DFT results

Calculations on ZrGe2 (#63) (uniaxial strain ε = +1.2% along [100]) with DFT (PBEsol) yield a density of states within about 0.2 eV of the Fermi level of 0.258 states/eV per atom, an energy relative to the unstrained cell of 1.196 meV/atom and a uniaxial stress, positive in tension of 1.930 GPa. Calculations on ordered Hf0.25Zr0.5Ti0.25N (#25) with DFT-LDA yield a formation energy of -2.16 eV/atom. With WC, we obtain for Cs2PdAgF6 (#225) a density of states within about 0.2 eV of the Fermi level of 0.406 states/eV per atom. Calculations on CuZnO2 (#156) with MACE-MPA-0 (machine-learned potential) yield a volume of 12.1 Å³/atom. With DFT (PBE), we obtain for ordered Hf0.5Ti0.5Ga2 (#47) a formation energy of -0.29 eV/atom. Calculations on ordered W0.5Mo0.5N (#164) (uniaxial strain ε = -3% along [1-100]) with DFT (PBE) yield a density of states within about 0.2 eV of the Fermi level of 0.464 states/eV per atom, a mean Fermi velocity of 7.059 10⁵ m/s, an energy relative to the unstrained cell of 14.96 meV/atom and a uniaxial stress, positive in tension of -15.93 GPa. With DFT (PBE), we obtain for In2AsSb (P3m1) (+1% biaxial strain in the (0001) plane) a strain normal to the (0001) plane of -0.509 %. With PET-OMat-S (machine-learned potential), we obtain for HfTa3C4 (#12) a shear modulus (Hill average) of 186.8 GPa, a Young's modulus (Hill average) of 461.6 GPa, a Poisson's ratio (Hill average) of 0.235, a longitudinal speed of sound in a polycrystal of 6.236 km/s, a transverse speed of sound in a polycrystal of 3.668 km/s and an elastic Debye temperature of 536.2 K. Calculations on MnTe (#194) with SCAN (remark: doubtful: the gap is so narrow that the bands may be crossed or inverted) yield a calculated band gap of 0.12 eV. In experiments on MnTe (P63/mmc), the band gap is 1.3 eV (roughly, an indirect gap, at liquid-helium temperature, on a bulk sample). With DFT (PBE), we obtain for ordered ScTa0.5Nb0.5N2 (#156) (P3m1 ordering, 30% unlike pairs) a volume of 11.0 Å³/atom. Calculations on Ti2MoN3 (#71) (at a pressure of 4 GPa) with r2SCAN meta-GGA yield a density of states within about 0.2 eV of the Fermi level of 0.416 states/eV per atom. With DFT (PBE), we obtain for GeS2 (#205) a lowest optical phonon at the zone centre (negative if imaginary) of -41.15 cm⁻¹. Calculations on GeSiN2O (Cm) (-0.75% biaxial strain in the (100) plane) with DFT (PBEsol) yield a longest distance from Ge to its first shell of neighbours of 1.841 Å and a strain normal to the (100) plane of 0.163 %. Calculations on ordered In0.6Al0.4As0.6P0.4 (#160) with PBE+D3(BJ) yield a hole mass (harmonic mean over directions) of 0.139 m_e. With MACE-MPA-0 (machine-learned potential), we obtain for HfSiC2 (#156) a volume of 13.3 Å³/atom. With SCAN, we obtain for 2H-Si0.5Ge0.5 an energy relative to the Imm2 structure of 25.23 meV/atom. Calculations on ordered AgIn0.5Al0.5Se2 (#39) with MACE-MPA-0 (machine-learned potential) yield a volume of 27.4 Å³/atom. Calculations on Sn4Ge2SeTe5 (#156) (ε_biax = +3% in the (0001) plane, all other strains zero) with DFT (PBEsol) yield a hole mass (harmonic mean over directions) of 0.123 m_e, an energy relative to the unstrained cell of 16.20 meV/atom and a mean in-plane stress, positive in tension of 2.839 GPa. Calculations on ordered Sc0.25Ga0.5Al0.25N (#6) with DFT (PBE) yield a lattice constant a of 5.251 Å, a lattice constant b of 3.268 Å, a lattice constant c of 5.677 Å, a density of 4.558 g/cm³, a mean distance to the nearest neighbour of 1.948 Å and a β of the conventional cell of 90.39 °. Calculations on La3Al3N2O6 (#8) (uniaxial strain ε = +3% along [010]) with mBJ yield a calculated smallest direct gap of 3.511 eV. With r2SCAN meta-GGA, we obtain for Bi2AlFeO6 (#146) (remark: doubtful: it includes the strain energy of another functional's geometry) a formation energy of -1.90 eV/atom. Calculations on anti-K2NiF4-type Sr4P2O with mBJ yield a calculated band gap of 2.01 eV. Calculations on HfO2 (#205) with HSE06@PBE yield a calculated smallest direct gap of 6.415 eV. As measured, HfO2 (monoclinic, P21/c) has a smallest direct gap of 5.61 eV (powder, 300 K, diffuse reflectance). Calculations on Zr5NiSb9 (#85) with DFT (PBE) yield a lattice constant a of 8.913 Å and a lattice constant c of 8.792 Å.